At the r²SCAN+D4 level, PtAlGeIrTe2 [P21/c] shows an E_form of -0.6 eV per atom.

At the DFT-r2SCAN level, gallium aluminum nitride (GaAlN2) [Pmc21] shows a magnetic moment per atom of 0.0 μB/atom.

At the DFT-r2SCAN level, Zn2SbBr2 [P21] shows a bulk modulus K of 32 GPa.

According to DFT-r2SCAN, copper nickel gallium telluride (Cu4NiGa3Te8) [P-4] has a largest local moment of 1.02 μB and an energetic preference for ferromagnetism over the lowest-lying alternative ordering of -45 meV per magnetic atom.

According to DFT-r2SCAN, Co2AlC [P4/mmm] has a volume of 10 Å³ per atom.

At the DFT (LDA) level, tungsten nickel phosphide (WNiP) [P-62m] shows an E_form of -0.5 eV per atom.

At the r²SCAN+rVV10 level, the (110) surface of Sr2Pt2In [C2/c] shows a WF of 2.4 eV.

At the r²SCAN+U level, cesium titanium chloride (Cs2TiCl4) [Pnma] shows a calculated density of 2.98 g/cm^3 and a ΔE vs. competing phases of 92 meV atom⁻¹.

At the DFT-r2SCAN level, In2Hf4N3 [P-3m1] shows an E_form of -1.3 eV per atom.

When Co2Si (Pnma) is measured, the volume is 10.89 Å³/atom (diffraction). According to r²SCAN, at 300 K with vibrations, orthorhombic dicobalt silicide has a vibrationally corrected r²SCAN volume at 300 K of 10.56 Å³ per atom.

According to r²SCANh, lutetium titanium oxide (Lu2TiO5) [Cmcm] has a calculated minimum direct band gap of 4.47 eV, a calculated density of 7.18 g/cm^3 and a ΔE vs. competing phases of 68 meV atom⁻¹.

At the r²SCAN+D3 level, barium nitride (Ba6N) [Pnma] shows a volume of 52 Å³ per atom.

At the DFT-HSE06 level, In2Se2S [I41md] shows a calculated minimum direct band gap of 2.35 eV.

According to DFT-r2SCAN, magnesium nickel oxide (Mg7Ni3O10) [Fdd2] has a calculated density of 4.48 g/cm^3, a ΔE vs. competing phases of 81 meV atom⁻¹ and a cohesive energy of 5.08 eV per atom.

According to DFT-r2SCAN, YAgO2 [R-3m] has an E_form of -2.5 eV per atom.

According to r²SCAN+rVV10, francium protactinium sulfide (FrPaS3) [Pm-3m] has a shear modulus μ of 37 GPa and a tensile modulus of 95 GPa.

According to r²SCAN+U, Mn3In3TiSbO12 [P213] has a calculated density of 5.88 g/cm^3 and a ΔE vs. competing phases of 48 meV atom⁻¹.

According to RPBE, the (10-12) surface of intermetallic La2GaAl3 [P-6m2] has a DFT (RPBE) adsorption energy for N* of -1.43 eV.

According to r²SCAN+U, the (10-11) surface of K3NaNi4Si4O14 [P312] has a surface energy σ of 0.8 J/m².

At the the RPA on parting layers (on PBEsol's orbitals, with r²SCAN+D4's spacing and relaxation) level, LaBiO2I2 [P4mm] shows a RPA interlayer binding energy of 12.3 meV/Å².

At the r²SCAN+U level, CeBi8Fe7(BO3)16 [P-1] (remark: the magnetic order is undecided) shows a largest local moment of 4.07 μB, a saturation magnetic polarisation Js of 0.06 T and an absolute DOS spin polarization at EF of 0.00 %.

According to r²SCAN+rVV10, KLa2GdO4I2 [P4/mmm] (remark: the magnetic order is undecided) has a largest local moment of 6.91 μB, a saturation magnetic polarisation Js of 0.35 T and an energetic preference for ferromagnetism over the lowest-lying alternative ordering of 0.0 meV per magnetic atom.

According to r²SCAN+rVV10, AuP5O13 [P21] has a magnetic moment per atom of 0.0 μB/atom.

At the B3LYP level, Sn11Ge12TeO48 [Cmmm] shows an E_form of -1.6 eV per atom.

At the DFT-r2SCAN level, LaTmO2Te [I4mm] shows a shear modulus μ of 29 GPa and a tensile modulus of 77 GPa.

According to DFT-r2SCAN, the (101) surface of intermetallic HfCu6Ga4Al2 [Immm] (remark: on the first side of (101), with the saddle 0.18 eV below the gas) has an activation barrier Ea for dissociative adsorption of NH3(g) calculated with the r2SCAN functional of 0.00 eV.

At the DFT-HSE06 level, Nd2Se2S [Pnma] (remark: 4f levels left out) shows a calculated Eg of 1.1 eV.

At the DFT-r2SCAN level, zinc beryllium sulfide (ZnBeS2) [Pmc21] shows a volume of 17 Å³ per atom.

According to DFT-r2SCAN, MgB2C2 [Pnnm] has a volume of 9 Å³ per atom.

According to DFT-r2SCAN, BeSi16C13N2 [Pm] has a magnetic moment per atom of 0.0 μB/atom.

At the the study of adsorption in BEEF-vdW (on RPBE's structures) level, the (001) surface of tungsten silicide (WSi) [P4/nmm] (slab: large) shows a σ_BEEF-vdW(ΔE_ads(C)) of 0.22 eV, a σ_BEEF-vdW(ΔE_ads(O)) of 0.26 eV and a BEEF-vdW ensemble uncertainty in the adsorption energy difference between C and O of 0.35 eV.

At the DFT-r2SCAN level, potassium graphite (KC8) shows a bulk modulus K of 111 GPa.